Calculated properties

DFT (r2SCAN) predicts that monoclinic SrGa₂O(BO₃)₂ (space group Cm, #8) has a mean atomic volume of 15.2 Å^3/atom. Measurements on SrGa2O(BO3)2 (Cmcm) find a volume of 11.67 Å³/atom (diffraction).